{"formula": "BaSrTa2O6", "sg": "Amm2", "case": "at 16 GPa", "xc": "PBE", "lattice constant a [Å]": 7.648, "lattice constant b [Å]": 3.089, "lattice constant c [Å]": 10.56, "density [g/cm³]": 9.091, "mean distance to the nearest neighbour [Å]": 2.134, "shortest distance from O to its first shell of neighbours [Å]": 1.983}
{"formula": "KO3Sn", "sg": "P4mm, No. 99", "xc": "PBEsol", "lattice constant a [Å]": 3.756, "lattice constant c [Å]": 5.871, "density [g/cm³]": 4.127, "mean distance to the nearest neighbour [Å]": 2.154}
{"formula": "monoclinic Ba2BiO6Ta", "xc": "PBE", "lattice constant a [Å]": 10.53, "lattice constant b [Å]": 6.093, "lattice constant c [Å]": 6.152, "density [g/cm³]": 7.835, "mean distance to the nearest neighbour [Å]": 2.185, "β of the conventional cell [°]": 125.2}
{"formula": "AgCu3F12Mn2", "sg": "Cmmm, No. 65", "xc": "PBE+U", "lattice constant a [Å]": 6.808, "lattice constant b [Å]": 6.848, "lattice constant c [Å]": 9.950}
{"formula": "ZrTiIr4", "sg": "F-43m", "xc": "PBEsol", "lattice constant a [Å]": 7.279, "density [g/cm³]": 15.64, "mean distance to the nearest neighbour [Å]": 2.718, "shortest distance from Ir to its first shell of neighbours [Å]": 2.568, "longest distance from Ir to its first shell of neighbours [Å]": 2.579}
{"formula": "ZrFe6Ge6", "sg": "P6/mmm", "case": "+1.2% biaxial strain in the (11-20) plane", "xc": "r2SCAN", "lattice constant a [Å]": 5.103, "lattice constant c [Å]": 8.259, "density [g/cm³]": 7.753, "mean distance to the nearest neighbour [Å]": 2.561, "shortest distance from Ge to its first shell of neighbours [Å]": 2.526, "longest distance from Ge to its first shell of neighbours [Å]": 2.830, "measured": "unstrained ZrFe6Ge6 (P6/mmm): a = 5.041, c = 8.027 Å (diffraction)"}
{"formula": "NbO6Sr2Ti", "sg": "P4/mmm, No. 123", "case": "-2% (001) biaxial strain", "xc": "PBE", "lattice constant a [Å]": 3.926, "lattice constant c [Å]": 8.101, "density [g/cm³]": 5.478, "mean distance to the nearest neighbour [Å]": 2.127, "shortest distance from Ti to its first shell of neighbours [Å]": 1.963, "longest distance from Ti to its first shell of neighbours [Å]": 2.015}
{"formula": "Mo3NbW", "sg": "Fmm2, No. 42", "xc": "PBEsol", "lattice constant a [Å]": 3.158, "lattice constant b [Å]": 4.472, "lattice constant c [Å]": 22.35, "density [g/cm³]": 11.88, "mean distance to the nearest neighbour [Å]": 2.711, "shortest distance from Mo to its first shell of neighbours [Å]": 2.700}
{"formula": "ordered Hf0.4Ti0.6N", "sg": "Immm, No. 71", "case": "-0.8% (001) biaxial strain", "xc": "r2SCAN", "lattice constant a [Å]": 3.065, "lattice constant b [Å]": 4.337, "lattice constant c [Å]": 15.49, "density [g/cm³]": 9.202, "mean distance to the nearest neighbour [Å]": 2.144, "shortest distance from Hf to its first shell of neighbours [Å]": 2.169}
{"formula": "MgLaYO4", "sg": "I4mm", "case": "at 6 GPa", "xc": "r2SCAN", "lattice constant a [Å]": 3.778, "lattice constant c [Å]": 12.06, "density [g/cm³]": 6.100, "mean distance to the nearest neighbour [Å]": 2.055, "shortest distance from Mg to its first shell of neighbours [Å]": 1.889, "longest distance from Mg to its first shell of neighbours [Å]": 2.261}
{"formula": "CdMgO3Zn", "sg": "Cmc2_1, No. 36", "xc": "PBEsol", "lattice constant a [Å]": 3.366, "lattice constant b [Å]": 17.94, "lattice constant c [Å]": 5.200, "density [g/cm³]": 5.290, "mean distance to the nearest neighbour [Å]": 2.008}
{"formula": "NaBaTiBiO6", "sg": "F-43m", "xc": "PBE", "lattice constant a [Å]": 8.182, "density [g/cm³]": 6.222, "mean distance to the nearest neighbour [Å]": 2.176, "shortest distance from O to its first shell of neighbours [Å]": 1.980, "longest distance from O to its first shell of neighbours [Å]": 2.111}
{"formula": "B3GaN2P2", "sg": "P2_1/m, No. 11", "xc": "PBE+D3(BJ)", "lattice constant a [Å]": 5.309, "lattice constant b [Å]": 3.026, "lattice constant c [Å]": 13.13, "density [g/cm³]": 3.025, "mean distance to the nearest neighbour [Å]": 1.690, "β of the conventional cell [°]": 90.83}
{"formula": "PtSi4Ti3", "sg": "Pm, No. 6", "xc": "PBEsol", "lattice constant a [Å]": 4.924, "lattice constant b [Å]": 3.716, "lattice constant c [Å]": 6.330, "density [g/cm³]": 6.468, "mean distance to the nearest neighbour [Å]": 2.463, "β of the conventional cell [°]": 91.65}
{"formula": "EuSi3V", "sg": "P6_3/mmc, No. 194", "xc": "PBE+U", "lattice constant a [Å]": 6.051, "lattice constant c [Å]": 5.622}
{"formula": "AgScSe2", "sg": "P4/mmm, No. 123", "xc": "PBE", "lattice constant a [Å]": 3.952, "lattice constant c [Å]": 5.506, "density [g/cm³]": 6.000, "mean distance to the nearest neighbour [Å]": 2.753, "shortest distance from Ag to another atom [Å]": 2.753, "measured": "AgScSe2 (orthorhombic, AgErSe2 type, P212121): density 5.33 g/cm³ (X-ray density)"}
{"formula": "Bi2FeO6Ru", "sg": "R3, No. 146", "case": "+2% (0001) biaxial strain", "xc": "PBEsol", "lattice constant a [Å]": 5.730, "lattice constant c [Å]": 12.85, "density [g/cm³]": 9.146, "mean distance to the nearest neighbour [Å]": 2.089, "shortest distance from Ru to its first shell of neighbours [Å]": 2.033, "longest distance from Ru to its first shell of neighbours [Å]": 2.035}
{"formula": "CoCr3O8Zn2", "sg": "C2/m, No. 12", "xc": "PBE+U", "lattice constant a [Å]": 10.23, "lattice constant b [Å]": 5.971, "lattice constant c [Å]": 5.917, "β of the conventional cell [°]": 125.1}
{"formula": "ordered Ge0.1Si0.9", "sg": "Cm, No. 8", "case": "at p = 1.5 GPa", "xc": "PBEsol", "lattice constant a [Å]": 12.74, "lattice constant b [Å]": 3.848, "lattice constant c [Å]": 9.407, "density [g/cm³]": 2.694, "mean distance to the nearest neighbour [Å]": 2.346, "shortest distance from Si to its first shell of neighbours [Å]": 2.339}
{"formula": "F2FeO2Ru", "sg": "C2/c, No. 15", "xc": "PBE+U", "lattice constant a [Å]": 12.54, "lattice constant b [Å]": 4.985, "lattice constant c [Å]": 5.541, "β of the conventional cell [°]": 90.30}
{"formula": "ordered Sn0.5Ge0.5", "sg": "Fmmm, No. 69", "xc": "PBE", "lattice constant a [Å]": 5.481, "lattice constant b [Å]": 6.101, "lattice constant c [Å]": 11.52, "density [g/cm³]": 6.596, "mean distance to the nearest neighbour [Å]": 2.727, "shortest distance from Sn to its first shell of neighbours [Å]": 2.858}
{"formula": "AlGaO3", "sg": "P2_1, No. 4", "xc": "PBEsol", "lattice constant a [Å]": 5.614, "lattice constant b [Å]": 5.009, "lattice constant c [Å]": 5.672, "density [g/cm³]": 3.462, "mean distance to the nearest neighbour [Å]": 1.747, "β of the conventional cell [°]": 119.5}
{"formula": "CuAu-ordered Ga0.5Al0.5As", "sg": "P-4m2, No. 115", "case": "-1% uniaxial deformation along [001]", "xc": "LDA", "lattice constant a [Å]": 3.996, "lattice constant c [Å]": 5.568, "density [g/cm³]": 4.605, "mean distance to the nearest neighbour [Å]": 2.434, "shortest distance from Al to its first shell of neighbours [Å]": 2.436, "longest distance from Al to its first shell of neighbours [Å]": 2.436}
{"formula": "beta-silicon tetrabromide", "xc": "r2SCAN+D3(BJ)", "lattice constant a [Å]": 10.06, "lattice constant b [Å]": 6.681, "lattice constant c [Å]": 10.17, "density [g/cm³]": 3.455, "mean distance to the nearest neighbour [Å]": 2.194, "β of the conventional cell [°]": 102.2, "measured": "a = 10.132, b = 6.7, c = 10.239 Å (147 K, synchrotron X-ray powder diffraction, on the paper's own axes); SiBr4 (phase not stated): density 3.292 g/cm³ (194 K, solid)"}
{"formula": "Ba2O6SnZr", "sg": "Fm-3m, No. 225", "xc": "PBE", "lattice constant a [Å]": 8.417, "density [g/cm³]": 6.466, "mean distance to the nearest neighbour [Å]": 2.277}
{"formula": "CuGaSSe", "sg": "Cc", "case": "at 2 GPa", "xc": "PBEsol", "lattice constant a [Å]": 7.615, "lattice constant b [Å]": 7.616, "lattice constant c [Å]": 6.536, "density [g/cm³]": 5.239, "mean distance to the nearest neighbour [Å]": 2.284, "shortest distance from S to its first shell of neighbours [Å]": 2.233}
{"formula": "STO (SrTiO3)", "sg": "P6_3/mmc, No. 194", "xc": "r2SCAN", "lattice constant a [Å]": 5.576, "lattice constant c [Å]": 13.74, "density [g/cm³]": 4.940, "mean distance to the nearest neighbour [Å]": 2.084, "shortest distance from Ti to another atom [Å]": 1.902, "measured": "SrTiO3 (Pm-3m): density 5.117 g/cm³ (single crystal)"}
{"formula": "ordered AlTe0.25Se0.25S0.5", "sg": "P3m1, No. 156", "xc": "r2SCAN+D3(BJ)", "lattice constant a [Å]": 3.738, "lattice constant c [Å]": 16.35, "density [g/cm³]": 3.178, "mean distance to the nearest neighbour [Å]": 2.435, "shortest distance from Te to its first shell of neighbours [Å]": 2.585, "longest distance from Te to its first shell of neighbours [Å]": 2.585}
{"formula": "PbS3SeW", "sg": "P3m1, No. 156", "case": "at p = 3 GPa", "xc": "rev-vdW-DF2", "lattice constant a [Å]": 3.445, "lattice constant c [Å]": 11.89, "density [g/cm³]": 7.694, "mean distance to the nearest neighbour [Å]": 2.583}
{"formula": "rock-salt SrSe", "sg": "Fm-3m", "case": "at 4 GPa", "xc": "r2SCAN", "lattice constant a [Å]": 6.121, "density [g/cm³]": 4.825, "mean distance to the nearest neighbour [Å]": 3.061, "shortest distance from Se to its first shell of neighbours [Å]": 3.061, "longest distance from Se to its first shell of neighbours [Å]": 3.061, "change in volume [%]": -7.289, "measured": "SrSe (Fm-3m) at ambient pressure: density 4.54 g/cm³; SrSe (cF8, Fm-3m) at ambient pressure: a = 6.23 Å"}
{"formula": "ordered YSc0.5In0.5N2", "sg": "R3m, No. 160", "xc": "PBEsol", "lattice constant a [Å]": 3.352, "lattice constant c [Å]": 32.23, "density [g/cm³]": 6.252, "mean distance to the nearest neighbour [Å]": 2.334}
{"formula": "ordered Ge0.75Si0.25", "sg": "P3m1, No. 156", "xc": "PBEsol", "lattice constant a [Å]": 3.960, "lattice constant c [Å]": 6.527, "density [g/cm³]": 4.609, "mean distance to the nearest neighbour [Å]": 2.423, "shortest distance from Ge to its first shell of neighbours [Å]": 2.417, "longest distance from Ge to its first shell of neighbours [Å]": 2.469}